Simulation summary

| compound | space group | case | measured | functional | remark | result |
|---|---|---|---|---|---|---|
| CCu₃S₄ | I-42m, no. 121 | -1% [001] uniaxial strain | - | LDA | - | computed bandgap energy 0.00 eV |
| FeB | Cmcm | +0.5% uniaxial strain along [010] | unstrained FeB (Pnma): volume = 8.23 Å³/atom (300 K, diffraction) | PBEsol | - | V/N 7.8 A^3/atom |
| Ta5Fe4Cu | P4/mmm | - | - | PBEsol | - | mass density 14.10 g/cm3; mean nearest-neighbour (NN) spacing 2.624 angstrom; length of lattice vector a 3.040 angstrom; c lattice constant 15.18 angstrom; average first-shell bond length around the Ta site 2.730 angstrom |
| BiKO₆Sn₂ | R3, no. 146 | - | - | MACE-MPA-0 (machine-learned potential) | without LO-TO splitting | highest-frequency Γ mode without LO–TO splitting 648 cm-1 |
| Co₄GaNi₃ | I4/mmm, no. 139 | - | - | r²SCAN | - | density of states N(E) averaged over approximately EF ± 0.2 eV 0.815 states/eV per atom; spin polarisation in the vicinity of the Fermi level -62.48 %; maximum local spin moment 1.829 Bohr magnetons |
| Ba2MgSeO6 | Fm-3m | - | - | DD-r²SCANH | - | computed lowest direct band-gap energy E_dir 3.409 eV; median optical transition energy E_med 12.22 eV |
| Co₃MoSi₄ | R3, no. 146 | (10-10)-plane biaxial strain: +3% | - | GAM | doubtful: the average over energy may be far from the value at the Fermi level itself, and can even change the other way | density of states N(E) averaged over approximately EF ± 0.2 eV 0.819 states/eV per atom |
| carbon disulfide | P4₂/mnm, no. 136 | - | - | HSE06 | - | computed bandgap energy 3.77 eV |
| NiAg3 | P63/mmc | - | - | PBEsol | - | heat of formation 0.18 eV/atom |
| Bi₂In | P6/mmm, no. 191 | +0.8% [1-100] uniaxial strain | - | r²SCAN | - | density of states N(E) averaged over approximately EF ± 0.2 eV 0.496 states/eV per atom |
| molybdenum digermanide | P6₂22, no. 180 | - | MoGe2 (Pnma): volume = 15.65 Å³/atom (diffraction) | r²SCAN+D3(BJ)-ATM | - | V/N 14.9 A^3/atom |
| ordered GaSc₀.₅Al₁.₅N₂P | Cm, no. 8 | (001)-plane biaxial strain: +2% | - | r²SCAN | - | energy difference ΔE with respect to the unstrained lattice 7.736 meV per atom; average of the two in-plane principal stresses (tension taken as positive) 4.264 GPa |
| alpha-TeO2 | P41212 | - | refractive index = 2.41 (paratellurite, single crystal) | r²SCAN | - | strong-absorption onset (α = 10 μm⁻¹) 3.762 eV; reflectivity R(λ = 589 nm) 16.98 %; refractive index at 589 nm 2.402; extinction coefficient k at 589 nm 0.000; refractive index at 193 nm 1.918; extinction coefficient k at 193 nm 1.447 |
| Co₂Si₃TiZr₂ | Cmc2₁, no. 36 | (001)-plane biaxial strain: +1% | - | HSE06 | - | density of states N(E) averaged over approximately EF ± 0.4 eV 0.509 states/eV per atom; energy difference ΔE with respect to the unstrained lattice 3.503 meV per atom; average of the two in-plane principal stresses (tension taken as positive) 3.714 GPa |
| TlSnGaF6 | P3 | - | - | LDA | - | heat of formation -2.57 eV/atom |
| C₅H₄N₂O₃Se₂ | P-1, no. 2 | - | - | HSE06+D3 | - | computed lowest direct band-gap energy E_dir 3.358 eV |
| CaO₆Y₂Zr | R3, no. 146 | under +6.75% shear between [0001] and [11-20] | - | SevenNet-0+D3(BJ) (machine-learned potential) | - | energy difference ΔE with respect to the unstrained lattice 11.53 meV per atom; τ 3.862 GPa |
| C₁₈H₁₀O₂ | P2₁/c, no. 14 | - | - | DD-PBE0 | - | computed lowest direct band-gap energy E_dir 4.541 eV |
| Se₄SiZr | I4₁/amd, no. 141 | - | - | LDA | - | heat of formation -0.77 eV/atom |
| CoRhAs2 | P21/m | - | - | PBEsol | - | lowest zone-center optical phonon frequency (negative if imaginary) 106.6 cm-1 |
| AsC₂GeMn₄ | P-6m2, no. 187 | - | - | MACE-MPA-0 (machine-learned potential) | without LO-TO splitting | highest-frequency Γ mode without LO–TO splitting 439 cm-1 |
| ordered TiTa₀.₅Nb₀.₅Co₆ | P4/mmm, no. 123 | -0.8% [100] uniaxial strain | - | PBEsol | - | density of states N(E) averaged over approximately EF ± 0.4 eV 1.249 states/eV per atom; energy difference ΔE with respect to the unstrained lattice 0.550 meV per atom; uniaxial stress σ (positive in tension) -1.794 GPa |
| Cu₂O₂Sr | I4₁/amd, no. 141 | (110)-plane biaxial strain: +1% | - | PBEsol | - | V/N 14.3 A^3/atom |
| F₆Na₃Sb | R3, no. 146 | - | - | SevenNet-l3i5 (machine-learned potential) | - | lowest zone-center optical phonon frequency (negative if imaginary) 118.8 cm-1 |
| pseudobrookite-type magnesium dititanate | - | under +5.4% shear between [010] and [100] | - | rigid-ion Morse (force field) | - | energy difference ΔE with respect to the unstrained lattice 7.435 meV per atom; τ 3.790 GPa |
| BiIn₂Sb | P-4m2, no. 115 | - | - | HSE06 | - | heat of formation -0.14 eV/atom |
| Au₂MgY | Amm2, no. 38 | - | - | WC | - | density of states N(E) averaged over approximately EF ± 0.2 eV 0.521 states/eV per atom; ⟨vF⟩ 4.849 10⁵ m/s |
| Br₄GaHg | P-1, no. 2 | - | - | r²SCAN+D3(BJ) | - | V/N 31.2 A^3/atom |
| Ir₂Mg₂ScTiZn₂ | P-4m2, no. 115 | - | - | r²SCAN | - | V/N 15.8 A^3/atom |
| Fe₄Ga₂Ni | R-3m, no. 166 | (0001)-plane biaxial strain: +0.75% | - | MS-B86bl | - | magnetic moment per atom 1.31 μB/atom |
| Al₂GeMn | Cmcm, no. 63 | (010)-plane biaxial strain: +3% | - | PET-OMat-S (machine-learned potential) | doubtful: it relaxed to a cell whose proportions differ from the given one's by over 8% | V/N 15.2 A^3/atom |
| HfNbSi₂TaW | Amm2, no. 38 | - | - | HSE06 | doubtful: it includes the strain energy of another functional's geometry | heat of formation -0.55 eV/atom |